At the rev-vdW-DF2 level, ZnSnF4 in C2 shows a total magnetic moment per atom of 0.00 Bohr magnetons per atom.

At the r2SCAN meta-GGA level, the (01-12) surface of FeCoSi in P-3m1 shows a surface energy of 2.08 J/m2.

At the r2SCAN meta-GGA level, NbMnGe in P-62m shows a modulus of rigidity of 90 GPa and an elastic modulus of 226 GPa.

At the r²SCAN+rVV10 level, the (001) surface of Y6Tl3O2 in I4/mmm shows a surface energy of 0.89 J/m2.

According to r2SCAN meta-GGA, γ-TeO2 has a K_0 of 28 GPa. In the lab, TeO2 (P43212) shows a bulk modulus of 48.7 GPa (single crystal, resonant ultrasound down to 10 K).

According to r2SCAN meta-GGA, interstitial S in Zr4CN3 in R-3m (remark: with one N atom pushed out of its site) has an excess volume of the cell with one added S atom over the pristine cell of 21.2 Å3.

According to r2SCAN meta-GGA, PdInSb(112) in P42/mmc has a surface energy of 0.64 J/m2.

At the r2SCAN meta-GGA level, MgPt2Ge in Cmcm shows an average formation energy E_f for a vacancy set of 1.06 eV.